Computed values

barium scandium tantalum oxide (Ba2ScTaO6) [No. 225], keeping the Ba2GaTaO6 lattice; DFT-r2SCAN; mean distance to the nearest neighbour 2.157 Å; mean distance from the Sc site to its 6 nearest neighbours 2.065 Å
cobalt palladium silicide (Co3PdSi4) [No. 146], +2% biaxial (10-10) strain at constant perpendicular cell length; DFT-PBEsol; mean distance to the nearest neighbour 2.346 Å; shortest distance from Si to its first shell of neighbours 2.320 Å; longest distance from Si to its first shell of neighbours 2.976 Å
intermetallic Ru2Ni [No. 67], keeping the Fe2Ni lattice; DFT-PBEsol; mean distance to the nearest neighbour 2.334 Å; mean distance from the Ru site to its first shell of neighbours 2.544 Å
rhenium molybdenum sulfide (ReMoS4), nanosheet, keeping the ReMoSe4 lattice; DFT-PBEsol; mean distance to the nearest neighbour 2.380 Å; height between the outermost atoms 3.110 Å; mean distance from the S site to its 3 nearest neighbours 2.399 Å
Co2GaAl [P4/mmm], +3% uniaxial strain along [110], other dimensions held; DFT-PBEsol; mean distance to the nearest neighbour 2.450 Å; shortest distance from Ga to its first shell of neighbours 2.448 Å; longest distance from Ga to its first shell of neighbours 2.498 Å
InSe [Pnnm], on the lattice of InS; DFT-PBEsol; mean distance to the nearest neighbour 2.586 Å; mean distance from the Se site to its 3 nearest neighbours 2.648 Å
LiIrIn2 [Fm-3m]; DFT-PBEsol; mean distance to the nearest neighbour 2.788 Å; lattice constant a 6.439 Å; mean distance from the In site to its 8 nearest neighbours 2.788 Å; vs expt.: a = 6.464 Å (diffraction)
Al3NPAs [P3m1], +2% biaxial strain in the (0001) plane, other dimensions held; DFT-PBEsol; mean distance to the nearest neighbour 2.175 Å; shortest distance from As to its first shell of neighbours 2.387 Å; longest distance from As to its first shell of neighbours 2.456 Å
bismuth selenide, nanosheet, biaxial in-plane strain ε = +3%; DFT-PBE; mean distance to the nearest neighbour 2.949 Å; height between the outermost atoms 6.815 Å; shortest distance from Se to its first shell of neighbours 2.903 Å; longest distance from Se to its first shell of neighbours 3.132 Å
lithium bismuthate [No. 167], keeping the LiNbO3 lattice; DFT-PBE; mean distance to the nearest neighbour 1.847 Å; mean distance from the Bi site to its 6 nearest neighbours 2.065 Å
barium titanium tin oxide (Ba3Ti2SnO9) [No. 35], under uniaxial strain of +2.4% in the [010] direction, other dimensions fixed; DFT-r2SCAN; mean distance to the nearest neighbour 2.132 Å; shortest distance from O to its first shell of neighbours 1.827 Å; longest distance from O to its first shell of neighbours 2.100 Å
MnPtCo6 [P4/mmm], +1.12% shear strain between [001] and [100]; DFT-PBEsol (remark: not the ground state); mean distance to the nearest neighbour 2.465 Å; shortest distance from Mn to its first shell of neighbours 2.455 Å; longest distance from Mn to its first shell of neighbours 2.513 Å
Co2PAs2Cl [No. 4], applied [001]–[010] shear of +1.2%; DFT-PBEsol; mean distance to the nearest neighbour 2.267 Å; shortest distance from As to its first shell of neighbours 2.233 Å; longest distance from As to its first shell of neighbours 2.587 Å
Cd2VAsO7 [C2/m], +1.8% shear strain between [100] and [010]; DFT (LDA); mean distance to the nearest neighbour 1.787 Å; shortest distance from Cd to its first shell of neighbours 2.190 Å; longest distance from Cd to its first shell of neighbours 2.331 Å
intermetallic YSc [No. 187], +2.4% biaxial (0001) strain at constant perpendicular cell length; DFT-PBEsol; mean distance to the nearest neighbour 3.354 Å; shortest distance from Y to its first shell of neighbours 3.354 Å; longest distance from Y to its first shell of neighbours 3.529 Å
ordered Hf0.5Zr0.5SnO4 [No. 12], keeping the HfZrTi2O8 lattice; DFT-PBE; mean distance to the nearest neighbour 2.037 Å; mean distance from the Sn site to its 6 nearest neighbours 2.041 Å
SrPbZrTiO6 [No. 99], under uniaxial strain of +3% in the [001] direction, other dimensions fixed; DFT-PBEsol; mean distance to the nearest neighbour 2.080 Å; shortest distance from Ti to its first shell of neighbours 1.775 Å; longest distance from Ti to its first shell of neighbours 2.237 Å
intermetallic AuAg [No. 194], keeping the AuSn lattice; DFT-PBE; mean distance to the nearest neighbour 2.869 Å; mean distance from the Ag site to its 6 nearest neighbours 2.911 Å
Ti3Mo2CrN6 [P3m1], on the lattice of Hf3Mo2CrN6; DFT-PBEsol; mean distance to the nearest neighbour 2.171 Å; mean distance from the Ti site to its 6 nearest neighbours 2.193 Å
NiCu [Pm-3m], on the lattice of NiAl; DFT-PBE; mean distance to the nearest neighbour 2.506 Å; mean distance from the Cu site to its 8 nearest neighbours 2.506 Å
ZrVP2Cl2, nanosheet, keeping the ZrVAs2Cl2 lattice; DFT (LDA); mean distance to the nearest neighbour 2.402 Å; height between the outermost atoms 3.113 Å; mean distance from the P site to its 3 nearest neighbours 2.397 Å
intermetallic W3Ta5 [No. 35], keeping the W3Mo5 lattice; DFT-r2SCAN; mean distance to the nearest neighbour 2.704 Å; mean distance from the Ta site to its 8 nearest neighbours 2.751 Å
cadmium zinc sulfide (CdZn2S3) [No. 156], +1.6% biaxial (0001) strain at constant perpendicular cell length; DFT-PBEsol; mean distance to the nearest neighbour 2.369 Å; shortest distance from S to its first shell of neighbours 2.325 Å; longest distance from S to its first shell of neighbours 2.531 Å
tantalum nitride [No. 194], keeping the MoN lattice; DFT-PBE; mean distance to the nearest neighbour 2.173 Å; mean distance from the Ta site to its 6 nearest neighbours 2.182 Å
HgZn7Te8 [Pm], +3% biaxial strain in the (010) plane, other dimensions held; DFT-r2SCAN; mean distance to the nearest neighbour 2.706 Å; shortest distance from Zn to its first shell of neighbours 2.671 Å; longest distance from Zn to its first shell of neighbours 2.751 Å
MgCdTe2 [P-4m2], -2.4% uniaxial strain along [001], other dimensions held; DFT-PBE; mean distance to the nearest neighbour 2.807 Å; shortest distance from Te to its first shell of neighbours 2.794 Å; longest distance from Te to its first shell of neighbours 2.846 Å
tungsten rhenium oxide (WReO6), nanosheet, keeping the WMoO6 lattice; DFT-PBEsol; mean distance to the nearest neighbour 1.812 Å; height between the outermost atoms 6.299 Å; mean distance from the Re site to its 5 nearest neighbours 1.870 Å
gallium aluminum arsenide (Ga5AlAs6) [No. 156], under uniaxial strain of +1.6% in the [1-100] direction, other dimensions fixed; DFT-PBE; mean distance to the nearest neighbour 2.500 Å; shortest distance from Al to its first shell of neighbours 2.489 Å; longest distance from Al to its first shell of neighbours 2.512 Å
titanium trifluoride, nanosheet, biaxial in-plane strain ε = -1%; DFT-r2SCAN; mean distance to the nearest neighbour 1.983 Å; height between the outermost atoms 2.040 Å; shortest distance from F to its first shell of neighbours 1.983 Å; longest distance from F to its first shell of neighbours 1.983 Å
tin cadmium oxide (SnCdO2) [No. 74], keeping the SnZnO2 lattice; rev-vdW-DF2; mean distance to the nearest neighbour 2.191 Å; mean distance from the Cd site to its 4 nearest neighbours 2.239 Å
potassium scandium titanium oxide (KScTi2O6) [No. 123], keeping the KScHf2O6 lattice; DFT-PBE; mean distance to the nearest neighbour 2.170 Å; mean distance from the Ti site to its 6 nearest neighbours 2.046 Å
CuAu-ordered GaAs0.5Sb0.5 [No. 115], keeping the Al2AsSb lattice; DFT-r2SCAN; mean distance to the nearest neighbour 2.539 Å; mean distance from the Ga site to its 4 nearest neighbours 2.568 Å